BEEF-vdW gives Mg2PdAu3Zn10 [Cm] (remark: doubtful: it includes the strain energy of another functional's geometry) a ΔE_mix vs. Immm MgPd2Zn5 and Immm MgAu2Zn5 of 3.252 meV per atom.
RS-DDH gives Bi2PdSrO6 [R3, #146] a calculated maximum gap around the Fermi energy of 2.226 eV and a calculated HOMO-LUMO energy gap ΔEHL of 2.226 eV.
RS-DDH gives a neutral vacancy on the aluminum sublattice (site 6 of 6) in Al6PAs3Sb2 [P3m1, #156] (supercell of 48 atoms) (remark: doubtful) a total magnetic moment per cell of 0.500 Bohr magnetons and a max. atomic spin moment ms of 0.090 Bohr magnetons.
HSE06 gives Zn3MgS4 [P-43m, #215] a calculated maximum gap around the Fermi energy of 3.509 eV and a calculated HOMO-LUMO energy gap ΔEHL of 3.509 eV. In experiments on Zn0.75Mg0.25S (alloy, P63mc), the band gap is 3.95 eV (film, 300 K, optical transmission).